Computed values

## MgLiVO4 (Cmcm)
r2SCAN results
volume: 10.7 Å3/atom
experiment: volume = 10.80 Å³/atom (293 K, diffraction)

## rhombohedral InAuLi2Cl6 (R3, No. 146)
MACE-MPA-0 (machine-learned potential) results
volume: 24.4 Å3/atom

## CsInO2 (R-3m)
r2SCAN results
volume: 17.0 Å3/atom

## tetragonal AlIn2ScN4 (I-4, No. 82)
LDA results
volume: 13.3 Å3/atom

## hexagonal BiFeV (P63/mmc, No. 194)
PBEsol results
volume: 15.4 Å3/atom

## orthorhombic Hg2Be2STe3 (Pmm2, No. 25)
HSE06 results
volume: 26.0 Å3/atom

## cubic Cu3Pt (Pm-3m, No. 221)
MEAM (force field) results
volume: 12.7 Å3/atom

## rhombohedral BaPH (R3m, No. 160)
r²SCAN-L results
volume: 24.4 Å3/atom